Simulation summary

1. SiGe (Ama2), (100) surface, 7.8 Å film, hydrogen-capped: LDA conduction band minimum below the vacuum level 3.63 eV
2. InS (P6̄m2), two-dimensional crystal, 2-layer: LDA conduction band minimum below the vacuum level 5.04 eV
3. GaN (101̄0), film thickness 11.0 Å: PBE conduction band minimum below the vacuum level 4.05 eV [experiment: electron affinity 4.06 eV ((10-10) face, scanning tunnelling spectroscopy in vacuum)]
4. GaIn₂PAs₂ (112̄0) (P3m1), film thickness 4.2 Å: PBEsol conduction band minimum below the vacuum level 3.69 eV
5. alpha-MoO₃, two-dimensional crystal, 1 monolayer: LDA conduction band minimum below the vacuum level 7.50 eV [experiment: MoO3 (Pnma): electron affinity 6.4 eV]
6. t-ZrO₂ (101), film thickness 11.8 Å: PBEsol conduction band minimum below the vacuum level 3.20 eV [experiment: ZrO2 (phase not stated): electron affinity 2.5 eV]
7. BiScSb₂Se₃Te₃ (Pm), two-dimensional crystal, 1 monolayer: r²SCAN+rVV10 (remark: doubtful) conduction band minimum below the vacuum level 4.71 eV
8. wurtzite CdTe (101̄0) (P6₃mc), film thickness 12.1 Å: PBE conduction band minimum below the vacuum level 4.12 eV [experiment: CdTe (cubic, F-43m): electron affinity 4.4 eV]
9. GaSb (110), film thickness 11.0 Å: PBE conduction band minimum below the vacuum level 4.06 eV [experiment: electron affinity 4.06 eV (single crystal, (110) face, photoelectric threshold minus gap)]
10. ordered MoSe₁.₅Te₀.₅, two-dimensional crystal: r²SCAN conduction band minimum below the vacuum level 3.95 eV
11. Ga2TeSe, sheet: PBEsol conduction band minimum below the vacuum level 3.93 eV
12. ZnI2 (P42/nmc), sheet, 1 layer: rVV10 conduction band minimum below the vacuum level 3.54 eV
13. ordered AlSe₀.₅S₀.₅ (100) (Pmn2₁), film thickness 7.5 Å: HSE06@PBE conduction band minimum below the vacuum level 3.69 eV
14. PtS2 (P-3m1), sheet, 2 layers: HSE06 conduction band minimum below the vacuum level 4.60 eV
15. WSeTe (P3̄m1), two-dimensional crystal, 1 monolayer: PBE+D3(BJ) (remark: doubtful) conduction band minimum below the vacuum level 3.12 eV
16. ZnHg₂S₂Se (112̄0) (P3m1), film thickness 8.3 Å: HSEsol conduction band minimum below the vacuum level 4.52 eV
17. PtSnSe₄, two-dimensional crystal: HSE06@PBE conduction band minimum below the vacuum level 4.38 eV
18. ordered Ga₀.₈Al₀.₂Sb (100) (Imm2), film thickness 4.3 Å: revTPSS conduction band minimum below the vacuum level 3.80 eV
19. GeSc₂Se₂Te₂ (100) (Imm2), film thickness 5.7 Å: rVV10 conduction band minimum below the vacuum level 4.21 eV
20. CdHg4Te5 (R3m), (11-20) surface, 4.6 Å film: PBEsol conduction band minimum below the vacuum level 3.68 eV
21. CdSiN₂ (112̄0) (R3m), film thickness 9.5 Å: PBE conduction band minimum below the vacuum level 4.67 eV
22. ordered InTe₀.₅Se₀.₅ (R3m), two-dimensional crystal, 2-layer: r²SCAN+D3(BJ) (remark: doubtful) conduction band minimum below the vacuum level 4.10 eV
23. ordered Ge₀.₅Si₀.₅O₂ (010) (Cmmm), film thickness 12.3 Å: PBEsol conduction band minimum below the vacuum level 5.44 eV
24. β-GaS, two-dimensional crystal, 2-layer: LDA conduction band minimum below the vacuum level 4.03 eV
25. MgZn3O4 (P3m1), (11-20) surface, 4.9 Å film: PBE+D3(BJ) conduction band minimum below the vacuum level 3.60 eV
26. BaZrPCl, sheet: HSE06 (remark: doubtful) conduction band minimum below the vacuum level 3.18 eV
27. ZrSiC2 (P63mc), (10-10) surface, 5.7 Å film: PBE conduction band minimum below the vacuum level 2.92 eV
28. MgScAlO4 (R3m), (11-20) surface, 6.5 Å film: PBEsol conduction band minimum below the vacuum level 2.16 eV
29. InGaAsBi (112̄0) (R3m), film thickness 4.4 Å: r²SCAN conduction band minimum below the vacuum level 3.59 eV
30. ilmenite NaSbO₃ (112̄0), film thickness 8.0 Å: r²SCAN conduction band minimum below the vacuum level 4.69 eV
31. ordered SnS₁.₅Se₀.₅ (Cm), two-dimensional crystal, 1 monolayer: LDA (remark: doubtful) conduction band minimum below the vacuum level 5.35 eV
32. rock-salt LiCl (110) (Fm3̄m), film thickness 14.6 Å: RPBE conduction band minimum below the vacuum level 1.54 eV